Simulation summary

cubic TiS2 [Fd-3m] (+2.25% biaxial strain in the (001) plane) was studied in GFN1-xTB (tight binding), where its cell volume per atom equals 19.2 Å3/atom. Experimentally, unstrained TiS2 (C2/m) has a volume of 39.12 Å³/atom (diffraction).